Formula & Symmetry & System & Method & Remark & K$_{0}$ [GPa] & lab value \\
\hline
Hf$_{2}$O & P$\bar{3}$m1 & - & r²SCAN & - & 193 & - \\
CoIrNi$_{2}$Cu$_{2}$ & C2/m & - & MACE-MPA-0 (machine-learned potential) & - & 195 & - \\
VPt$_{3}$ & Pmmn & - & r²SCAN & - & 272 & - \\
Au$_{2}$TeBr$_{6}$ & R$\bar{3}$ & - & r²SCAN+D3(BJ) & - & 20 & - \\
Ba2CaS3 & P-3m1 & - & r²SCAN & - & 49 & - \\
Zr$_{2}$ZnN & Cmcm & - & r²SCAN & - & 149 & - \\
FeCoNi4 & Pmmm & - & MACE-MPA-0 (machine-learned potential) & - & 202 & - \\
BaAg$_{2}$AlSe$_{4}$ & I222 & - & PET-OMat-S (machine-learned potential) & - & 38 & - \\
MgGeAl2In2O8 & Cm & - & MACE-MPA-0 (machine-learned potential) & - & 129 & - \\
HfPd$_{2}$Cu & P4/mmm & - & r²SCAN & - & 176 & - \\
Mn$_{5}$CoZn$_{4}$ & P4/mmm & - & PET-OMat-S (machine-learned potential) & doubtful: it relaxed to a cell whose proportions differ from the given one's by over 8% & 95 & - \\
Rh$_{3}$IrAl$_{4}$ & P4/mmm & - & SevenNet-0 (machine-learned potential) & - & 211 & - \\
Po3Bi2 & R-3m & - & PET-MAD-S 1.6+D3(BJ) (machine-learned potential) & - & 39 & - \\
Cr$_{3}$Te$_{2}$Se$_{2}$ & C2/m & - & r²SCAN & - & 54 & - \\
CuIn$_{2}$AsSe$_{2}$ & I$\bar{4}$m2 & - & MACE-MPA-0 (machine-learned potential) & - & 51 & - \\
Li$_{5}$AgCu & Imm2 & - & MACE-MPA-0 (machine-learned potential) & - & 26 & - \\
Mg2ZnHg3O6 & C2/m & - & MACE-MPA-0 (machine-learned potential) & - & 89 & - \\
SrMnWO$_{6}$ & P312 & - & MACE-MPA-0 (machine-learned potential) & - & 87 & - \\
PtCu & P2$_{1}$3 & - & r²SCAN & - & 205 & - \\
dhcp Pd & - & - & r²SCAN & doubtful: the differences between the cells may be largely numerical noise or rounding & 186 & Pd (Fm-3m): bulk modulus = 190 GPa (powder, X-ray diffraction in a diamond anvil cell to 80 GPa) \\
HfSSe & P2 & - & r²SCAN+D3(BJ) & - & 21 & - \\
Rb$_{2}$SiH$_{6}$ & Fm$\bar{3}$m & at the lattice parameters of Cs$_{2}$SiH$_{6}$ & r²SCAN & - & 9 & - \\
Mn$_{3}$VRh$_{4}$ & Im$\bar{3}$m & - & PET-OMat-S (machine-learned potential) & - & 147 & - \\
Ga4TeSe3 & Cm & - & SevenNet-0+D3(BJ) (machine-learned potential) & - & 30 & - \\
BeCdGe$_{2}$P$_{4}$ & I$\bar{4}$ & - & PET-OMAD-S (machine-learned potential) & - & 79 & - \\
EuCu$_{4}$P$_{3}$ & P4/mmm & - & HSE & - & 99 & - \\
Sc4AgGa2In & R-3m & - & PET-OMat-S (machine-learned potential) & - & 74 & - \\
ZrFeZn5 & P4/mmm & - & PET-OMat-S (machine-learned potential) & - & 88 & - \\
PtZr$_{3}$S$_{6}$Se$_{2}$ & R$\bar{3}$m & - & GGA-PBEsol & - & 41 & - \\
MnCo$_{2}$Ni$_{9}$ & P4/mmm & - & PET-OMat-S (machine-learned potential) & - & 184 & - \\
Y$_{4}$CuZnGa$_{2}$ & R$\bar{3}$m & - & PET-OMat-S (machine-learned potential) & - & 64 & - \\
EuAgTeF & P4/nmm & - & r²SCAN & - & 53 & - \\